Calculated properties

formula  space group  system  experiment  functional  remark  result
Mo1 Sn2 Te5  P312  -  -  r2SCAN+rVV10  -  magnetic moment 0.0 μB per atom
c-Zr3N4  I-43d  -  bulk modulus 224 GPa (cubic)  the RPA on the bulk modulus (on r2SCAN's orbitals)  -  bulk modulus by the RPA 233 GPa
Bi2O3 (bismuth sesquioxide)  Fdd2  without spin polarization  Bi2O3 (P-421c): volume 16.91 Å³/atom (diffraction)  r²SCAN  -  volume 18 Å³ per atom
P3 Ru2 Ti1  P21/m  -  -  r2SCAN+rVV10  -  volume 14 Å³ per atom
Cu2O(SO4)  C2/m  -  ordered moment 0.86 μB (monoclinic dolerophanite, for Cu, 1.5 K, neutron powder diffraction); CuS0.5O2.5 (alloy, C2/m): saturation moment per atom 0.0575 μB (along b, 1.5 K, neutron diffraction)  r2SCAN+U  -  largest atomic moment 0.70 μB; magnetisation 0.00 T; lead of parallel spins over the best other order -6 meV per magnetic atom
Ba2 Ni1 O12 Te3 (20-25)  R-3m  -  -  r2SCAN+U  perhaps lowered by a distortion  surface energy 0.9 J/m²
γ-elemental iron  -  -  volume 11.89 Å³/atom (diffraction)  r²SCAN  -  volume 12 Å³ per atom
Ti2NbAl2  C2/m  -  -  r²SCAN  -  density 4.87 g/cm³; cohesive energy 4.94 eV/atom; states at Fermi level 0.473 per eV per atom